First-principles data

With DFT (r2SCAN), we obtain for cubic ordered Cs0.75Rb0.25H in No. 221 an atomic volume of 31.3 Å3/atom.
Calculations on cubic perovskite CsCdBr3 in Pm-3m with DFT (PBEsol) yield an atomic volume of 33.0 Å3/atom. In the lab, it shows a volume of 30.28 Å³/atom (diffraction).
With PET-OMAD-S+D3(BJ) (machine-learned potential), we obtain for ZnTe an atomic volume of 27.0 Å3/atom. As measured, it has a volume of 28.22 Å³/atom (diffraction).
With PET-OMAD-S (machine-learned potential), we obtain for monoclinic CuP2 in No. 14 an atomic volume of 15.6 Å3/atom. Experimentally, it has a volume of 16.14 Å³/atom (diffraction).
With MACE-MPA-0 (machine-learned potential), we obtain for quartz-type GaPO4 an atomic volume of 13.8 Å3/atom. In experiments on it, the volume is 12.60 Å³/atom (173 K, diffraction).
Calculations on Cd2ZnTe3 in I-4m2 with PET-MAD-S 1.6+D3(BJ) (machine-learned potential) yield an atomic volume of 32.2 Å3/atom.
With DFT (PBE), we obtain for orthorhombic ordered Hg0.5Zn0.5O in No. 65 an atomic volume of 15.9 Å3/atom.
With DFT (PBE), we obtain for rocksalt GeS an atomic volume of 20.1 Å3/atom. In the lab, GeS (Pnma) shows a volume of 20.48 Å³/atom (diffraction).
Calculations on hexagonal NiTe with DFT (PBEsol) yield an atomic volume of 17.9 Å3/atom. As measured, it has a volume of 18.45 Å³/atom (diffraction).
Calculations on monoclinic Bi2Sb4Se2Te7 in No. 12 with PET-OMat-S+D3(BJ) (machine-learned potential) yield an atomic volume of 31.3 Å3/atom.
With vdW-DF-cx, we obtain for graphite (C) in No. 194 an atomic volume of 8.5 Å3/atom. In experiments on it, the volume is 8.82 Å³/atom (diffraction).
With DFT (PBEsol), we obtain for tetragonal NaLiCu2TiSe4 in No. 111 an atomic volume of 22.9 Å3/atom.